Computed values

[PBEsol] fluorite-type ScH2 (Fm-3m): cell volume per atom = 8.8 Å³ per atom [measured: volume = 9.12 Å³/atom (diffraction)]
[PBE+D3(BJ)] α-PtO2 (P-3m1): cell volume per atom = 11.8 Å³ per atom
[PBEsol] Ca3SiN (Pm-3m): cell volume per atom = 21.3 Å³ per atom
[PET-OMat-S (machine-learned potential)] ScInS3 (Cm): cell volume per atom = 22.6 Å³ per atom
[PET-OMAD-S (machine-learned potential)] MgZn5S3Te3 (P31m): cell volume per atom = 24.1 Å³ per atom
[SevenNet-0 (machine-learned potential)] Sc9B3In2Sn (P-3m1): cell volume per atom = 20.6 Å³ per atom
[PBE+U] Fe4AlGaO8 (F-43m): cell volume per atom = 10.6 Å³ per atom
[MACE-MPA-0 (machine-learned potential)] VNbO4 (I-4m2): cell volume per atom = 12.9 Å³ per atom
[PBEsol] MgCdZnO3 (Cm): cell volume per atom = 13.2 Å³ per atom
[rev-vdW-DF2] Ge2Sb4Se3Te5 (Cm): cell volume per atom = 29.2 Å³ per atom
[PET-OMAD-S (machine-learned potential)] TiGeSi (Fdd2): cell volume per atom = 14.6 Å³ per atom
[AM05] thallium tetrachlorozincate (Tl2ZnCl4) (P2_1): cell volume per atom = 28.6 Å³ per atom
[PBEsol] Sr2ZrTiO6 (I4/m): cell volume per atom = 12.8 Å³ per atom
[PBE] Fe3Al (Fm-3m): cell volume per atom = 11.9 Å³ per atom
[PBE+D3(BJ)] NbSnS4 (C2/m): cell volume per atom = 21.0 Å³ per atom
[PET-OMat-S (machine-learned potential)] MgCdZn2S4 (Cm): cell volume per atom = 22.3 Å³ per atom